Calculations on Ag4AuSb in #10 with N12 yield a calculated band gap of 0.0 eV.
With r2SCAN, we obtain for Al3Ni4Nb2Ge3 in #139 (remark: without LO-TO splitting) a highest zone-center phonon frequency of 333 cm-1.
Calculations on orthorhombic SnWO4 (+0.5% (001) biaxial strain) with PET-OMat-S (machine-learned potential) yield a volume of 14 Å³/atom. As measured, unstrained SnWO4 (Pnna) has a volume of 13.65 Å³/atom (diffraction).
With SevenNet-0 (machine-learned potential), we obtain for MoZn3 in P4/mmm a volume of 14 Å³/atom.
With PBEsol, we obtain for Zn4Se2STe in #121 a hole mass (harmonic mean over directions) of 0.259 m_e, a shear modulus (Hill average) of 28.78 GPa, a Young's modulus (Hill average) of 75.03 GPa, an elastic constant C11 of 87.79 GPa, an elastic constant C12 of 51.26 GPa and an elastic constant C13 of 51.88 GPa.
Calculations on Zn2MgS2Te in #44 ([100] axis strained uniaxially by -2.4%) with WC yield a calculated smallest direct gap of 1.019 eV.
With r2SCAN, we obtain for Al2InScO6 in #164 (at 8 GPa) a calculated band gap of 3.9 eV.
Calculations on rhombohedral BiFeO3 in R3c (-3% biaxial strain in the (0001) plane) with PBEsol0 yield a calculated band gap of 4.2 eV.
Calculations on Rb2TeO2F4 in #87 with PBEsol yield a bulk modulus of 13 GPa.
With PET-OMat-S+D3(BJ) (machine-learned potential), we obtain for BiCsS2 in #160 a lowest optical phonon at the zone centre (negative if imaginary) of 44.30 cm⁻¹.
With DD-RSH-CAM, we obtain for OsLiCsO4 in #82 a calculated band gap of 4.7 eV.
Calculations on Mg3SSe2 in #71 with r2SCAN yield a volume of 19 Å³/atom.
Calculations on Hg3As2I2 in #12 (at 2 GPa) with rVV10 yield a volume of 31 Å³/atom.
Calculations on TaScCa2O6 in #123 with PBEsol yield an elastic constant C33 of 368.4 GPa, an elastic constant C44 of 70.82 GPa, a Poisson's ratio (Hill average) of 0.268, a longitudinal speed of sound in a polycrystal of 7.444 km/s, a transverse speed of sound in a polycrystal of 4.192 km/s and an elastic Debye temperature of 594.2 K.
With HSE06, we obtain for double perovskite InNaCs2Cl6 a calculated band gap of 4.5 eV. Experiment gives it an optical gap of 4.9 eV (powder, UV-vis absorption).
Calculations on Zr6CN5 in #164 with PET-OMat-S (machine-learned potential) yield a volume of 12 Å³/atom.